Simulation summary

YLaAl₂Si₂ (Imm2, orthorhombic) was studied in DFT (PBE), where its formation enthalpy equals -0.65 eV/atom.
Within DFT-LDA, CdPtBr₆ (R-3m, rhombohedral) is found to have a calculated bandgap energy of 0.88 eV.
Pb6SnSe7 (I4/mmm) was studied in HSE06 hybrid DFT, where its calculated bandgap energy equals 0.54 eV.
Within r2SCAN+SOC, SrSc₂NbO₆ (R32, rhombohedral) (under an applied pressure of 1.5 GPa) is found to have a cell volume per atom of 12.6 Å³/atom.
MnFePtCo₅ (Pmmm, orthorhombic) was studied in DFT (PBEsol), where its largest atomic spin magnetic moment equals 2.557 μB.
Cd₂ZnSeTe₂ (Imm2, orthorhombic) was studied in DFT-LDA, where its calculated bandgap energy equals 0.51 eV.
Within DFT (PBEsol), lanthanum hexaboride (LaB₆) (Pm-3m, cubic) (-1.5% (001) biaxial strain) is found to have a density of electronic states g(E) within roughly 0.2 eV on either side of the Fermi level of 0.122 states/eV per atom, an E_strain of 7.657 meV/atom and an average in-plane stress (tensile positive) of -8.228 GPa.
SnSb2S2Te2 (I-4m2) was studied in PET-MAD-S 1.6 (machine-learned potential), where its lowest zone-center optical phonon frequency (negative if imaginary) equals -221.1 cm⁻¹.
Within MACE-MPA-0 (machine-learned potential), Ir₂Si (P6₃/mmc, hexagonal) (under an applied pressure of 20 GPa) is found to have a lowest zone-center optical phonon frequency (negative if imaginary) of -176.4 cm⁻¹.
TiMoN₂ (P6₃/mmc, hexagonal) (-3% biaxial strain in (0001), no Poisson relaxation) was studied in AM05, where its calculated bandgap energy equals 0.00 eV.
Within PET-OMat-S (machine-learned potential), Ni4TiAl3 (Im-3m) is found to have a G_Hill of 61.79 GPa, an E_VRH of 163.7 GPa, an elastic modulus C11 of 200.8 GPa, an elastic modulus C12 of 133.1 GPa, an elastic modulus C44 of 92.35 GPa and an isotropic Poisson ratio (VRH) of 0.325.
Within PET-OMat-S (machine-learned potential), Li₄AgCuBi₂ (R3m, rhombohedral) (remark: without LO-TO splitting) is found to have a maximum zone-center phonon frequency (no LO-TO splitting) of 323 cm⁻¹.
InGa₄AlP₆ (R3, rhombohedral) (-2% (0001) biaxial strain) was studied in r2SCAN+D3(BJ) (remark: without LO-TO splitting), where its maximum zone-center phonon frequency (no LO-TO splitting) equals 470 cm⁻¹.
Pb₆S₃SeTe₂ (P2/m, monoclinic) was studied in rSCAN, where its calculated bandgap energy equals 0.48 eV.
Within PET-OMat-S (machine-learned potential), dipalladium silicide (Pd₂Si) (I4/mmm, tetragonal) (remark: doubtful) is found to have a formation enthalpy of -0.64 eV/atom. Experiment gives Pd2Si (P-62m) a formation enthalpy of -240 kJ/mol (298 K).
Within PBE+D3(BJ), NbW₃S₇Se (Pm, monoclinic) (-1% (001) biaxial strain) is found to have a calculated bandgap energy of 0.00 eV.
Within DFT (PBE), orthorhombic lead dichloride is found to have a calculated bandgap energy of 3.86 eV. In the lab, it shows a band gap of 4.86 eV (probably a direct gap, at an unstated temperature, from optical spectra, on microcrystals embedded in NaCl).
La₄Y₂O₉ (C2/m, monoclinic) (under an applied pressure of 15 GPa) was studied in DFT (PBE) (remark: doubtful), where its hole effective mass m_h* harmonically averaged over directions equals 1.610 m_e.
Ga₅AlAs₆ (P3m1, trigonal) was studied in DFT (PBEsol), where its electron effective mass equals 0.04 m_e.
Within PW91, Pd₄Ni₃ (R-3m, rhombohedral) (non-spin-polarized) (remark: doubtful: it includes the strain energy of another functional's geometry) is found to have an energy with respect to the ferromagnetically initialized state of 116.2 meV per Ni atom.
strontium iron arsenide (SrFe₂As₂) (I4/mmm, tetragonal) was studied in WC (remark: doubtful), where its density of electronic states g(E) within roughly 0.2 eV on either side of the Fermi level equals 0.626 states/eV per atom.
Within DFT (PBE), Sn₃Si₅ (C2/c, monoclinic) (remark: doubtful) is found to have an electron effective mass of 0.15 m_e.
Within rSCAN, a sheet of nickel monoxide (NiO) (keeping the CuO lattice) is found to have a WF of 4.89 eV.
rock-salt tantalum monocarbide (+3% [001] uniaxial strain) was studied in DFT-LDA, where its density of electronic states g(E) within roughly 0.2 eV on either side of the Fermi level equals 0.325 states/eV per atom and its average band velocity magnitude at E_F equals 9.274 10⁵ m/s.
MnNi2O3 (Immm) was studied in r2SCAN meta-GGA, where its total magnetic moment per atom equals 0.00 μB/atom.
Mg4GeSiO8 (P3m1) was studied in MACE-MPA-0 (machine-learned potential), where its incompressibility equals 107 GPa.
Cd₆S₅Se (P3m1, trigonal) was studied in PET-MAD-S 1.6 (machine-learned potential), where its elastic modulus C44 equals 12.58 GPa, its isotropic Poisson ratio (VRH) equals 0.384, its polycrystalline P-wave velocity equals 4.007 km s⁻¹, its transverse wave speed c_T in a polycrystalline solid equals 1.742 km s⁻¹ and its Debye temperature Θ_D from the average sound velocity equals 198.0 K.
CdZn2Te3 (P3m1) (+1% uniaxial strain along [1-100]) was studied in DFT (PBE) (remark: doubtful), where its static dielectric constant ε_0 equals 12.6.
Within DFT (PBEsol), B₃PAsSb (P3m1, trigonal) is found to have an incompressibility of 133 GPa.
AsI3 (R-3) (-1% uniaxial strain along [1-100]) was studied in r2SCAN+D3(BJ), where its electron effective mass equals 0.70 m_e.
Within MACE-MPA-0 (machine-learned potential), B4 magnesium sulphide (initial space group Cmc21) is found to have an incompressibility of 55 GPa. Measurements on MgS (Fm-3m) find a bulk modulus of 78.9 GPa.
Within DFT-LDA, LaScBr₄Cl₂ (Pm, monoclinic) (+0.75% [001] uniaxial strain) (remark: doubtful) is found to have a hole effective mass m_h* harmonically averaged over directions of 2.370 m_e.